Simulation summary

PBEsol predicts that CdSnP2 chalcopyrite (+1.5% (001) biaxial strain) has a V/N of 25.2 Å3/atom.
PET-MAD-S 1.6 (machine-learned potential) gives Al5BN5P (space group Cm) a V/N of 10.8 Å3/atom.
As measured, AlTaO4 (C2/m) has a volume of 11.73 Å³/atom (diffraction). PBEsol predicts that AlTaO4 (space group Cmc21) has a V/N of 11.9 Å3/atom.
r2SCAN predicts that FeNiF6 (space group R-3) (at 8 GPa) has a V/N of 10.1 Å3/atom.
optB86b-vdW predicts that Zr6WSb2 (space group P-62m) has a V/N of 21.8 Å3/atom.
As measured, unstrained NaFeF3 (Cmcm) has a volume of 11.95 Å³/atom (300 K, diffraction). SevenNet-0 (machine-learned potential) gives NaFeF3 (space group Cmcm) (uniaxial strain ε = -1% along [010]) a V/N of 12.4 Å3/atom.
r2SCAN predicts that Mg6Pd4ZnCdSi4 (space group Cm) has a V/N of 16.9 Å3/atom.
Experimentally, unstrained Ti6O (P-31m) has a volume of 15.43 Å³/atom (diffraction). PBEsol predicts that Ti6O (space group P-31m) (-3.6% biaxial strain in the (11-20) plane) has a V/N of 14.2 Å3/atom.
r2SCAN predicts that CsKIn2F6 (space group R3) (+0.8% (10-10) biaxial strain) has a V/N of 19.8 Å3/atom.
Experimentally, SrMnGe (P4/nmm) has a volume of 24.26 Å³/atom (diffraction). SevenNet-0 (machine-learned potential) predicts that SrMnGe (space group P4/nmm) has a V/N of 26.9 Å3/atom.
PET-OMat-S (machine-learned potential) gives Sr4Te3S (space group Pm-3m) (uniaxial strain ε = +1% along [001]) a V/N of 36.0 Å3/atom.
PET-MAD-S 1.6 (machine-learned potential) predicts that PbZnS2 (space group I-42d) has a V/N of 23.5 Å3/atom.
r2SCAN gives Pt5SnSb (space group P4/mmm) a V/N of 17.6 Å3/atom.
r2SCAN gives Ti2ZnGa (space group P4/mmm) (+3.6% (001) biaxial strain) a V/N of 15.7 Å3/atom.
Experiment gives unstrained CaIrO3 (Cmcm) a volume of 11.31 Å³/atom (293 K, diffraction). r2SCAN predicts that CaIrO3 (space group P6322) (+0.5% (0001) biaxial strain) has a V/N of 13.6 Å3/atom.
Experiment gives Ca2FeO3Cl (P4/nmm) a volume of 14.44 Å³/atom (diffraction). rev-vdW-DF2 gives Ca2FeO3Cl (space group P4/nmm) a V/N of 14.1 Å3/atom.
MS-PBEl predicts that SrNbPO2 (space group P4/mmm) has a V/N of 16.9 Å3/atom.
r2SCAN gives Ag2LaYS4 (space group I-4m2) a V/N of 23.4 Å3/atom.
PBEsol predicts that Cd2SiGeO6 (space group R3) has a V/N of 10.9 Å3/atom.
PBEsol predicts that CoSc2O (space group R-3m) (-1% uniaxial strain along [0001]) has a V/N of 13.2 Å3/atom.
PET-OMat-S (machine-learned potential) predicts that Ta2Ru5Co (space group P4/mmm) has a V/N of 14.4 Å3/atom.
SevenNet-0+D3(BJ) (machine-learned potential) gives Sr2SI2 (space group R-3m) a V/N of 36.3 Å3/atom.
rVV10 predicts that CSe2 (space group P42/mnm) (at 1 GPa) has a V/N of 26.7 Å3/atom.
r2SCAN gives Pb3SiO (space group Pm-3m) a V/N of 24.5 Å3/atom.
r2SCAN predicts that Pb4CdS3Se2 (space group I4/mmm) has a V/N of 27.0 Å3/atom.
HSE06 predicts that Fr2NaLiSe2 (space group P-4m2) (uniaxial strain ε = -1.5% along [100]) has a V/N of 32.7 Å3/atom.
r2SCAN gives PtRhNiAl3 (space group Pmmm) a V/N of 13.1 Å3/atom.
PET-MAD-S 1.6 (machine-learned potential) predicts that Mg6STeSe4 (space group C2/m) has a V/N of 21.0 Å3/atom.
HISS gives BaCa2Sn (space group Cmcm) (+1.6% (001) biaxial strain) a V/N of 41.5 Å3/atom.
Experimentally, PbVO3 (P4mm) has a volume of 13.49 Å³/atom (293 K, diffraction). PBEsol predicts that PbVO3 (space group P21/m) (spin polarisation off) has a V/N of 14.4 Å3/atom.
MACE-MPA-0 (machine-learned potential) gives CaFeNiSi2 (space group I-4m2) a V/N of 15.4 Å3/atom.
PBEsol predicts that TaPd2Cu (space group Fmmm) (remark: doubtful: it relaxed to a cell whose proportions differ from the given one's by over 8%) has a V/N of 14.3 Å3/atom.